CdAu3 (Pm-3m) by PET-OMat-S (machine-learned potential) => lowest optical phonon at the zone centre (negative if imaginary) 62.11 cm⁻¹
CSi5N8 (I-4) by PET-OMat-S+D3(BJ) (machine-learned potential) (remark: without LO-TO splitting) => highest zone-center phonon 993 cm⁻¹
SnSi (Pmma) by PET-OMat-S (machine-learned potential) => volume 28 Å³ per atom
Pb2LuSbO6 (P4/mmm) by AM05 (remark: doubtful: it includes the strain energy of another functional's geometry) => formation energy -1.8 eV per atom
Sc2LuLaO6 (I-42m) by PBEsol => volume 12 Å³ per atom
VBiO3 (R3m) by PBEsol => formation energy -1.8 eV per atom
Ba2CaWO6 (I4/m), +2.4% biaxial strain in the (110) plane, other dimensions held by HSE06@PBE => calculated smallest direct gap 4.691 eV; vs measured: unstrained Ba2CaWO6 (I4/m): band gap 3.6 eV (powder, diffuse reflectance)
Sn2GeSeTe2 (P3m1) by TASK => calculated band gap 0.8 eV